Calculations on Au at the Si position (AuSi) in chalcopyrite magnesium silicon arsenide (doped with 10% gold) with r2SCAN+D3(BJ)-ATM (remark: doubtful: the moment doesn't fit the electron count, so bands are partly filled on this k-mesh) yield a calculated width of the largest electronic gap close to E_F of 1.227 eV and a calculated gap between the highest occupied and lowest unoccupied levels of 0.000 eV. Experimentally, undoped MgSiAs2 (I-42d) has a band gap of 1.83 eV.
With DFT (PBEsol), we obtain for a neutral He interstitial (Heᵢ) in MnZrO₃ in R3c (40-atom supercell) a calculated width of the largest electronic gap close to E_F of 1.616 eV and a calculated gap between the highest occupied and lowest unoccupied levels of 1.616 eV.
With hybrid DFT (HSE06), we obtain for TlPb11Sn4S8Se8 in P-1 a calculated width of the largest electronic gap close to E_F of 0.492 eV and a calculated gap between the highest occupied and lowest unoccupied levels of 0.000 eV.
With hybrid DFT (HSE06), we obtain for a freestanding sheet of WSTe a calculated width of the largest electronic gap close to E_F of 1.827 eV and a calculated gap between the highest occupied and lowest unoccupied levels of 1.827 eV.
Calculations on Br at the Mg position (BrMg) in MgC₂ (magnesium dicarbide) in P4₂/mnm (1 of 16 replaced) with hybrid DFT (HSE06) yield a calculated width of the largest electronic gap close to E_F of 1.392 eV, a calculated gap between the highest occupied and lowest unoccupied levels of 1.392 eV, a M_tot per cell of 1 μB and a largest atomic spin magnetic moment of 0.330 μB.
With DD-r2SCANH, we obtain for a neutral native O interstitial (Oᵢ) in Hg₂Zn₂OF₆ in Fd-3m (44-atom supercell) a calculated width of the largest electronic gap close to E_F of 3.604 eV and a calculated gap between the highest occupied and lowest unoccupied levels of 3.604 eV.
With hybrid DFT (HSE06), we obtain for a neutral Ne interstitial (Neᵢ) in CdIn₂GeO₆ in R3 (40-atom supercell) a calculated width of the largest electronic gap close to E_F of 2.667 eV and a calculated gap between the highest occupied and lowest unoccupied levels of 2.667 eV.
With hybrid DFT (HSE06), we obtain for B at the C position (BC) (site 2 of 4) in NaC₄N₃ (NaTCM) in P-1 (doped with 6.25% boron) a calculated width of the largest electronic gap close to E_F of 3.689 eV, a calculated gap between the highest occupied and lowest unoccupied levels of 1.056 eV, a M_tot per cell of 1 μB and a largest atomic spin magnetic moment of 0.342 μB.